DFT results

As measured, RbGeI3 (Pm-3m) at ambient pressure has a volume of 43.07 Å³/atom (diffraction). DFT-LDA gives RbGeI₃ (rubidium germanium iodide) (Pm3̄m, No. 221) (external pressure of 2 GPa) a volume of 36 Å³/atom.

DFT (PBE) gives Ti3VO8 (P-4m2) (+3% uniaxial strain along [001]) a mean transverse strain of -0.873 %.

PW91 predicts that AuSn2 (Fm-3m) (on the lattice of IrSn2) has a density of states within about 0.2 eV of the Fermi level of 0.479 states/eV per atom and a mean Fermi velocity of 9.931 10⁵ m/s.

MACE-MPA-0 (machine-learned potential) predicts that PbSi₅N₈ (Pm, No. 6) has a volume of 12 Å³/atom.

GFN1-xTB (tight binding) gives ZrSi5N8 (Pm) a lowest optical phonon at the zone centre (negative if imaginary) of 65.00 cm⁻¹.

r2SCAN meta-GGA gives a free-standing 2D crystal of ScBiSeTe₂ (uniaxial Δa/a_0 = +4.8%, with a the shortest lattice vector) an electron affinity of 4.8 eV.

DFT (PBE) predicts that Sn₃Ge₇ (Cm, No. 8) has a formation energy of 0.0 eV/atom.

DFT (PBEsol) predicts that NbTaHf₆C₈ (C2/m, No. 12) (biaxially strained by -1.5% in the (001) plane) has a density of states within about 0.4 eV of the Fermi level of 0.223 states/eV per atom, an energy relative to the unstrained cell of 10.88 meV/atom and a mean in-plane stress, positive in tension of -9.356 GPa.